| compound | symmetry | system | experimental value | functional | remark | result |
|---|---|---|---|---|---|---|
| cubic aluminum antimonide (110) surface | No. 216 | 6.6 Å slab | electron affinity 3.65 eV (single crystal, (110) face, photoelectric threshold minus gap) | r2SCAN+D3(BJ) | - | conduction band minimum below the vacuum level 4.87 eV |
| trigonal ordered GaTe0.5Se0.5 | No. 156 | - | - | MACE-MPA-0+D3(BJ) (machine-learned potential) | - | Voigt–Reuss–Hill shear modulus 18.56 GPa; isotropic Young's modulus in the Voigt–Reuss–Hill (VRH) scheme 46.27 GPa; stiffness matrix element C11 70.75 GPa; stiffness matrix element C12 21.82 GPa; stiffness matrix element C13 14.42 GPa; stiffness matrix element C33 41.82 GPa |
| tetragonal W-Pt-Al compound W2PtAl5 | No. 123 | - | - | PBEsol | doubtful: the average over energy may be far from the value at the Fermi level itself, and can even change the other way | density of electronic states g(E) within roughly 0.4 eV on either side of the Fermi level 0.499 states/eV per atom |
| α-LiH2N | No. 82 | C replacing N (C_N), 25% C substitution | - | r2SCAN | - | M_tot per cell 1 Bohr magnetons |
| B2 cobalt aluminide (110) surface | No. 221 | 8.0 Å slab | - | r2SCAN | - | surface energy σ 2.47 J/m^2 |
| SrCaPbSnO6 | Cm | - | - | SevenNet-0+D3(BJ) (machine-learned potential) | - | volume 13.9 Å3/atom |
| orthorhombic TiZrSrBaO6 | No. 25 | - | - | PBEsol | doubtful: it includes the strain energy of another functional's geometry | energy of mixing ΔE_mix (reference states: Ba2ZrTiO6 and Sr2ZrTiO6, both in space group P4mm) 3.401 meV/atom |
| rhombohedral Al4GaP2Sb3 (11-20) surface | No. 160 | 4.2 Å slab | - | PBEsol | - | calculated direct band gap 1.576 eV |
| rhombohedral ordered In0.5Al1.5O3 | No. 146 | neutral vacancy on the Al sublattice (V_Al) (site 1 of 3), 40-atom supercell | - | WC | - | M_tot per cell 3 Bohr magnetons; largest local magnetic moment (spin contribution) 0.422 Bohr magnetons |
| A15 Mo3Si | Pm-3n | Bi substituting for Si, 1 in 8 | - | PBEsol | - | density of electronic states g(E) within roughly 0.4 eV on either side of the Fermi level 0.520 states/eV per atom |
| Rh | Fm-3m | (111) surface, 6.6 Å film | work function 5.46 eV (single crystal, (111) face, recommended value from a review of measurements) | r2SCAN | - | work function 5.01 eV |
| hexagonal vanadium monoselenide (11-20) surface | No. 194 | 3.6 Å slab | - | PBEsol | not the ground state | density of electronic states g(E) within roughly 0.4 eV on either side of the Fermi level 1.067 states/eV per atom; near-EF spin polarization 41.11 %; largest local magnetic moment (spin contribution) 1.835 Bohr magnetons |
| FeCoPt | Imm2 | - | - | PBE | - | net spin moment 1.61 μB/atom |
| epsilon-tantalum mononitride | No. 189 | - | TaN (hexagonal): formation enthalpy -251 kJ/mol (298 K) | MACE-MPA-0 (machine-learned potential) | - | enthalpy of formation -1.04 eV/atom |
| tetragonal Zn6STe5 | No. 115 | neutral Zn interstitial (Zn_i), 24-atom supercell | - | PBEsol | doubtful | M_tot per cell 0.203 Bohr magnetons; largest local magnetic moment (spin contribution) 0.049 Bohr magnetons |
| Ru3Rh4 | C2/m | - | - | PBE | - | volume 13.9 Å3/atom |